Relaxed structures from a DFT study of AlN (P63mc) with B on 2.78% of the Al sites (1.3×10²¹ cm⁻³); periodic array of neutral dopants, at the undoped r2SCAN lattice

They can include metastable forms, forms that only their symmetry keeps from distorting, and reference structures, such as a clean host or a free molecule. Many lattices were held, and may come from another functional.

A doped cell (35 Al, 1 B and 36 N atoms), relaxed in r2SCAN on the undoped crystal's lattice:
72
Lattice="4.6606 -8.0724 0 -9.3212 0 0 0 0 -9.9581" pbc="T T T"
B -4.66 -6.279 -9.904
Al -1.592 -6.264 -9.944
Al 1.592 -6.264 -9.944
Al -6.208 -3.629 -9.944
Al -3.114 -3.629 -9.944
Al 0 -3.588 -9.944
Al -7.8 -0.871 -9.944
Al -4.661 -0.897 -9.94
Al -1.522 -0.871 -9.944
N -4.66 -6.279 -8.253
N -1.551 -6.275 -8.051
N 1.551 -6.275 -8.051
N -6.219 -3.589 -8.051
N -3.102 -3.589 -8.051
N -7.77 -0.902 -8.051
N -1.551 -0.902 -8.051
N 0 -3.588 -8.04
N -4.661 -0.897 -8.041
Al -3.121 -7.168 -7.519
Al 0 -7.173 -7.458
Al 3.122 -7.168 -7.52
Al -4.66 -4.502 -7.52
Al -1.553 -4.485 -7.452
Al 1.554 -4.485 -7.452
Al -6.216 -1.796 -7.458
Al -3.105 -1.796 -7.458
Al 0 -1.794 -7.452
N -3.119 -7.169 -5.603
N 0 -7.173 -5.552
N 3.119 -7.169 -5.603
N -4.661 -4.499 -5.603
N -6.217 -1.796 -5.552
N -3.105 -1.796 -5.552
N -1.556 -4.487 -5.549
N 1.556 -4.487 -5.55
N 0 -1.792 -5.55
Al -4.661 -6.279 -4.985
Al -1.566 -6.285 -4.969
Al 1.566 -6.285 -4.969
Al -6.203 -3.596 -4.969
Al -3.118 -3.596 -4.969
Al 0 -3.588 -4.966
Al -7.769 -0.884 -4.969
Al -4.661 -0.898 -4.967
Al -1.553 -0.884 -4.97
N -4.661 -6.279 -3.104
N -1.57 -6.288 -3.053
N 1.569 -6.289 -3.054
N -6.198 -3.597 -3.054
N -3.124 -3.597 -3.054
N 0 -3.588 -3.068
N -7.768 -0.879 -3.053
N -4.661 -0.897 -3.067
N -1.554 -0.879 -3.054
Al -0.001 -7.177 -2.476
Al -1.556 -4.486 -2.479
Al 1.555 -4.486 -2.479
Al -6.214 -1.793 -2.476
Al -3.109 -1.794 -2.476
Al 0 -1.792 -2.479
Al -3.146 -7.153 -2.438
Al 3.145 -7.154 -2.438
Al -4.661 -4.529 -2.438
N -0.001 -7.171 -0.572
N -1.55 -4.483 -0.583
N 1.549 -4.483 -0.583
N -6.219 -1.796 -0.572
N -3.103 -1.797 -0.572
N 0 -1.799 -0.583
N -3.274 -7.079 -0.508
N 3.272 -7.08 -0.509
N -4.661 -4.676 -0.509
